Computed values

crystal	space group	case	experiment	theory	remark	result
TaNb3As2P2	Cm	+0.75% biaxial strain in the (001) plane	-	PET-OMat-S+D3(BJ) (machine-learned potential)	-	volume 16.5 Å³/atom
NiAg<sub>5</sub>In<sub>4</sub>	C2/m, monoclinic	-	-	PET-OMat-S (machine-learned potential)	-	shear modulus (Hill average) 14.34 GPa; Young's modulus (Hill average) 40.04 GPa; Poisson's ratio (Hill average) 0.396; longitudinal speed of sound in a polycrystal 3.176 km/s; transverse speed of sound in a polycrystal 1.319 km/s; elastic Debye temperature 160.3 K
ScSbTe<sub>3</sub>	Cmc2<sub>1</sub>, orthorhombic	-	-	r2SCAN+rVV10	-	mean electron effective mass 0.30 m_e
Sc<sub>4</sub>Ag<sub>2</sub>CuAl	R-3m, rhombohedral	-	-	DFT-HSE06	-	bulk modulus 85 GPa
B<sub>4</sub>PNSb<sub>2</sub>	Pmm2, orthorhombic	-	-	PET-MAD-S 1.6 (machine-learned potential)	-	formation energy 0.38 eV/atom
C7H9NO6S	P-1	at 1 GPa	C7H9NO6S (P-1) at ambient pressure: volume = 9.66 Å³/atom (293 K, diffraction)	rVV10	-	volume 9.0 Å³/atom
CdHg<sub>5</sub>SSe<sub>5</sub>	P3m1, trigonal	-	-	DFT-PBEsol	-	bulk modulus 52 GPa
MnMoAs<sub>2</sub>	Pmn2<sub>1</sub>, orthorhombic	spins 90° spiral	-	DFT (LDA)	-	net magnetic moment 0.00 μB/atom
VFe<sub>3</sub>	Pm-3m, cubic	-	-	MACE-MPA-0 (machine-learned potential)	-	formation energy -0.05 eV/atom
Ti<sub>3</sub>ZrNb<sub>2</sub>GeSi<sub>2</sub>	Amm2, orthorhombic	-	-	HSE03	-	calculated band gap 0.00 eV
AuScTe<sub>2</sub>	I-42d, tetragonal	-	-	DFT-r2SCAN	-	mean electron effective mass 0.66 m_e
Sn<sub>2</sub>Hg<sub>2</sub>SeTe<sub>3</sub>	Cmmm, orthorhombic	-	-	PET-OMAD-S (machine-learned potential)	-	bulk modulus 49 GPa
Mg6TiO8	Fm-3m	-	-	DFT-r2SCAN	-	volume 9.9 Å³/atom
Ag<sub>3</sub>CuCl<sub>8</sub>	R-3m, rhombohedral	-	-	DFT-PBEsol	-	formation energy -0.34 eV/atom
Fe<sub>5</sub>Ga	C2/m, monoclinic	spins ferromagnetic	-	DFT-HSE06	-	calculated band gap 0.00 eV
ZrAuCuIn	F-43m, cubic	-	-	PET-OMat-S (machine-learned potential)	-	formation energy -0.35 eV/atom
LaNi<sub>2</sub>Al<sub>5</sub>	Immm, orthorhombic	-	-	DFT-r2SCAN	doubtful: it includes the strain energy of another functional's geometry	formation energy -0.64 eV/atom
BaNiO3	P63mc	-	volume = 13.20 Å³/atom (diffraction)	PET-OMAD-S (machine-learned potential)	doubtful	volume 13.0 Å³/atom
Ti2Te3	R-3	-	-	SevenNet-0 (machine-learned potential)	-	volume 25.3 Å³/atom
antiperovskite Sc<sub>3</sub>InN	Pm-3m, cubic	+1.2% biaxial strain in the (111) plane	-	PET-OMAD-S (machine-learned potential)	-	energy relative to the unstrained cell 3.667 meV/atom; mean in-plane stress, positive in tension 2.800 GPa
MgTi<sub>4</sub>Co<sub>5</sub>	P4/mmm, tetragonal	-	-	MS1	doubtful	density of states within about 0.2 eV of the Fermi level 0.444 states/eV per atom; largest spin moment on one atom 1.366 μB
Ag<sub>7</sub>Cu	C2/m, monoclinic	-	-	vdW-DF3-opt2	doubtful: it includes the strain energy of another functional's geometry	energy relative to the P4/mmm structure 11.92 meV/atom
GeSiO<sub>4</sub>	P1, triclinic	-	-	DFT-PBEsol	-	volume 18.6 Å³/atom
Hf<sub>4</sub>Co<sub>2</sub>NiIr	Pmm2, orthorhombic	-	-	DFT-r2SCAN	-	density of states within about 0.4 eV of the Fermi level 0.697 states/eV per atom